DFT results

* Pb2GeS4 [P21]: HSE06 with spin-orbit coupling computed bandgap energy 2.04 eV [expt.: Pb2GeS4 (α, monoclinic, P21/c): band gap = 2.29 eV]
* Ba1 Bi7 Te2 [R-3m]: r2SCAN+rVV10, for the best-conducting or the mean polarisation lowest plasmon energy for the electric field along the most conductive direction or averaged over directions 12.94 eV
* LuPdAu2 [P4/mmm]: r²SCAN crystallographic density Dx 15.31 g/cm³, cohesive energy Ec 4.53 eV per atom, DOS at the Fermi level 0.485 per eV per atom
* Ac4Bi3Po [Pm-3m]: r2SCAN+rVV10 formation energy with respect to competing phases 8 meV/atom, DOS at the Fermi level 0.27 per eV per atom
* I2 Nb1 O1 [C2]: HSE computed bandgap energy 1.69 eV [expt.: I2 Nb1 O1 (C2): optical gap = 1.74 eV (nanostructure, 100 nm, optical absorption)]
* Cs1 H4 O5 Sb1 [I-4]: HSE enthalpy of formation -1.28 eV per atom
* BaPt2Bi2 [P21/m]: r2SCAN+rVV10, for the best-conducting or the mean polarisation (remark: above a zero of ε1 at 2.30 eV that is too damped to count) lowest plasmon energy for the electric field along the most conductive direction or averaged over directions 11.31 eV
* P3 Pt4 Si1 Sr4 [R3]: GGA-PBEsol ρph(300 K) along the most conductive axis 183.21 micro-ohm cm, ratio of the largest to the smallest principal resistivity 1.19, Ziman resistivity ρe-ph at T = 77 K 30.06 micro-ohm cm, phonon-limited (1/ρ)(dρ/dT) at room temperature 0.37 % per K, Drude transport lifetime τtr at room temperature 6.1 fs, PBEsol plasma energy 2.03 eV